Computed values

- hcp Hf: PBEsol V/N 22 Å³/atom [experimental value: volume 22.38 Å³/atom (diffraction)]
- Ca3NSb in Pm-3m, -0.8% uniaxial strain along [001]: PET-OMAD-S (machine-learned potential) V/N 22 Å³/atom [experimental value: unstrained Ca3NSb (Pm-3m): volume 22.87 Å³/atom (diffraction)]